Calculated properties

| Crystal | Space group | Theory | r2SCAN-calculated K_Reuss at 300 K [GPa] | expt. |
|---|---|---|---|---|
| Hf₅Si₄ | P4₁2₁2, #92 | r²SCAN, Reuss's bound at 300 K | 148.2 | - |
| CoPrSrO₄ | I4mm, #107 | r²SCAN, Reuss's bound at 300 K | 157.8 | - |
| Cr₃B₄ | Immm, #71 | r²SCAN, Reuss's bound at 300 K | 204.0 | - |
| TiCoNi2 | Amm2 | r²SCAN, Reuss's bound at 300 K | 192.9 | - |
| cubic perovskite SrCrO3 | Pm-3m | r²SCAN, Reuss's bound at 300 K | 179.6 | bulk modulus 178 GPa (perovskite, 298 K, high-pressure x-ray diffraction) |
| magnesium telluride | F4̄3m, #216 | r²SCAN, Reuss's bound at 300 K | 36.6 | - |
| tetragonal magnesium orthotitanate | - | r²SCAN, Reuss's bound at 300 K | 152.8 | Mg2TiO4 (alloy, Fd-3m): bulk modulus 175 GPa (synchrotron XRD in diamond-anvil cell to 14.9 GPa) |
| CdSr₂P₂ | Cmc2₁, #36 | r²SCAN+rVV10, Reuss's bound at 300 K | 46.6 | - |
| ZnBeGe₂As₄ | I4̄2m, #121 | r²SCAN+rVV10, Reuss's bound at 300 K | 73.7 | - |
| moganite (SiO2) | C2/c | r²SCAN, Reuss's bound at 300 K | 23.3 | SiO2 (amorphous, fused silica): bulk modulus 38 GPa |
| 3C-silicon carbide | F4̄3m, #216 | r²SCAN, Reuss's bound at 300 K | 221.0 | bulk modulus 224 GPa (β (cubic)) |
| AlHg₂CuS₄ | I4̄, #82 | r²SCAN, Reuss's bound at 300 K | 68.5 | - |
| Mo₂Zr₂C₃ | C2/m, #12 | r²SCAN, Reuss's bound at 300 K | 205.3 | - |
| NaTa3O8 | P21/c | r²SCAN, Reuss's bound at 300 K | 119.1 | - |
| GaNi₂O₄ | Fd3̄m, #227 | r²SCAN, Reuss's bound at 300 K | 206.2 | - |
| Ta4MoC4 | I4/m | r²SCAN, Reuss's bound at 300 K | 280.8 | - |